First-principles data

When Sr3V2H2O5(1 0 1) surface in Immm (top layer H, then Sr and H, from the bulk band edges) is calculated with HSE06, the E_vac − E_VBM is 3.38 eV.
When the (010) surface of InGaBr4 in P2/c (ending in In over 2 Br and 4 Br, from the bulk band edges) is calculated with HSE06, the E_vac − E_VBM is 6.12 eV.
We ran HSE06 on the (110) surface of Sr2CeO4 in Pbam (ending in Sr over O, from the bulk band edges) and found that its E_vac − E_VBM is 4.58 eV.
When MoSb2O6(1 0 0) surface in P-1 (top layer Sb, then O and O, from the bulk band edges) is calculated with r²SCAN, the E_vac − E_VBM is 5.88 eV.
When InAlAs2(01-18) surface in R3m (top layer InAlAs, then As, from the bulk band edges) is calculated with r2SCAN+rVV10, the E_vac − E_VBM is 5.09 eV.
We ran HSE06 on La(CO3)F(10-10) surface in P-62m (top layer O, then C, from the bulk band edges) and found that its E_vac − E_VBM is 7.08 eV.
We ran HSE06 on the (001) surface of MgCl2·H2O in Pnma (ending in H over O, from the bulk band edges) and found that its E_vac − E_VBM is 7.60 eV.
We ran r2SCAN+rVV10 on the (310) surface of CuSe2O5 in C2/c (ending in Se (out of SeO2) over 3 O, 2 O (out of SeO2) and Cu2Se2, from the bulk band edges) and found that its E_vac − E_VBM is 5.89 eV.
We ran r²SCAN on dolomite CaMg(CO3)2(0001) surface in R-3 (top layer a half-occupied layer of Mg, then CO3, from the bulk band edges) and found that its E_vac − E_VBM is 6.89 eV.
When the (001) surface of CsMn2V2O7Cl in Pma2 (ending in Cs over 2 O, from the bulk band edges) is calculated with r2SCAN+U, the E_vac − E_VBM is 3.45 eV.
When the (101) surface of Zr2Pd2GaBi in I-42d (ending in half a plane of Pd over ZrBi, Pd and ZrGa, from the bulk band edges) is calculated with HSE06, the E_vac − E_VBM is 4.20 eV.
We ran r²SCAN on SrS3(1 0 0) surface in P-42_1m (top layer S, then SrS, from the bulk band edges) and found that its E_vac − E_VBM is 5.82 eV.
When BaAg2SnSe4(0 1 0) surface in I222 (top layer 2 Se, then BaAg2Sn, from the bulk band edges) is calculated with r2SCAN+rVV10, the E_vac − E_VBM is 4.77 eV.
When SrCd2Sb2(10-11) surface in P-3m1 (top layer Cd, then Sb, from the bulk band edges) is calculated with HSE06, the E_vac − E_VBM is 3.93 eV.
We ran HSE06 on Mg3PtO2(BO3)2(1 1 -1) surface in C2/m (top layer O, then 2 O, from the bulk band edges) and found that its E_vac − E_VBM is 7.65 eV.
When the (100) surface of Bi2CuO4 in I4cm (ending in half a plane of Cu over O, from the bulk band edges) is calculated with HSE06, the E_vac − E_VBM is 6.09 eV.
We ran r2SCAN+rVV10 on the (100) surface of Sn2S3 in P21/m (ending in S (out of SnS) over Sn, from the bulk band edges) and found that its E_vac − E_VBM is 6.02 eV. In the lab, Sn2S3 (Pnma) shows an ionisation energy of 4.66 eV (single crystal, XPS valence band edge and secondary electron cutoff).
When CuGaTeS(0 1 1) surface in I2_12_12_1 (top layer Cu, then Te, from the bulk band edges) is calculated with r²SCAN, the E_vac − E_VBM is 4.84 eV.
We ran r2SCAN+rVV10 on PbBeF4(1 0 0) surface in Pnma (top layer Pb, then F, from the bulk band edges) and found that its E_vac − E_VBM is 6.53 eV.
We ran HSE06 on the (001) surface of CaFe3O5 in Cmcm (ending in O over Fe, from the bulk band edges) and found that its E_vac − E_VBM is 5.63 eV.
When C8H12MnN10O2(0 1 0) surface in Cc (top layer H, then H, 2 H, C2N (out of C2ON3), N, H, C, CN, H, ON2 (out of C2ON3) and H, from the bulk band edges) is calculated with HSE06, the E_vac − E_VBM is 5.68 eV.
We ran r²SCAN on the (101) surface of AgCd2AlO4 in I-42m (ending in half a plane of Ag over O, from the bulk band edges) and found that its E_vac − E_VBM is 5.86 eV.
We ran HSE06 on Sr2Bi2O2Se3(0 1 0) surface in C2/m (top layer Se (out of Sr2Bi2O2Se3), then Sr2Bi2O2Se2 (out of Sr2Bi2O2Se3) and Sr2Bi2O2Se3, from the bulk band edges) and found that its E_vac − E_VBM is 5.28 eV.
When HgCd2Te2Se(1 0 0) surface in Cmc2_1 (top layer HgSe, then Cd, from the bulk band edges) is calculated with HSE06, the E_vac − E_VBM is 5.73 eV.